{"formula": "LaNb3O9", "sg": "Pna21, #33", "xc": "DFT (PBEsol)", "magnetic moment [μB/atom]": 0.00}
{"formula": "LiGeSi2As3", "sg": "C2/m, #12", "xc": "r²SCAN+rVV10", "magnetic moment [μB/atom]": 0.00}
{"formula": "Ti8Pt8Si7Sb", "sg": "F-43m, #216", "xc": "DFT (PBEsol)", "shear modulus μ [GPa]": 70, "Young's modulus E [GPa]": 185}
{"formula": "CdGeN2", "sg": "I-42d, #122", "xc": "r²SCAN+rVV10", "formation energy per atom [eV per atom]": -0.16}
{"formula": "CsAcTa2O7", "sg": "P4/mmm, #123", "xc": "the study of doping limits (r²SCAN, against HSE06's band edges)", "lowest Fermi level attainable by p-type doping, referenced to the VBM [eV]": 1.44}
{"formula": "BeSiB2N4", "sg": "I-4", "xc": "HSE06 hybrid DFT", "average volume per atom [Å3/atom]": 7.0}
{"formula": "Hf2N2Po", "sg": "P63/mmc, #194", "xc": "r2SCAN meta-GGA", "crystal density [g cm⁻³]": 11.61, "energy relative to the most stable decomposition products [meV/atom]": 58, "energy of cohesion [eV per atom]": 6.38, "DOS at EF [per eV per atom]": 0.16}
{"formula": "La2FePd6(111) slab", "sg": "Fm-3m, #225", "xc": "r2SCAN meta-GGA", "γ_surf [J/m2]": 1.24}
{"formula": "InTe", "sg": "Fm-3m, #225", "xc": "r2SCAN meta-GGA", "average volume per atom [Å3/atom]": 30.2, "lab value": "volume 29.22 Å³/atom (diffraction)"}
{"formula": "KCa2W2ReO12", "sg": "C2/c, #15", "xc": "r2SCAN meta-GGA", "magnetic moment [μB/atom]": 0.00}
{"formula": "Zr4VMo12SbO48", "sg": "P3, #143", "xc": "r²SCAN+rVV10", "shear modulus μ [GPa]": 20, "Young's modulus E [GPa]": 50}
{"formula": "Hf3MoN4", "sg": "Pm-3m", "xc": "r2SCAN meta-GGA", "average volume per atom [Å3/atom]": 11.3}
{"formula": "In5RhTe3O18", "sg": "C2, #5", "xc": "r²SCAN+rVV10", "compression modulus [GPa]": 176}
{"formula": "Sc4MgCu4Zn(100) slab", "sg": "P4/m, #83", "xc": "r2SCAN meta-GGA", "electron work function [eV]": 3.74}
{"formula": "TiAl7", "sg": "Fm-3m", "case": "(211) surface", "xc": "r2SCAN meta-GGA", "electron work function [eV]": 4.21}
{"formula": "GaCrMo2O8", "sg": "Immm", "xc": "HSE06 hybrid DFT", "calculated minimum direct band gap [eV]": 2.09, "crystal density [g cm⁻³]": 5.92, "energy relative to the most stable decomposition products [meV/atom]": 48}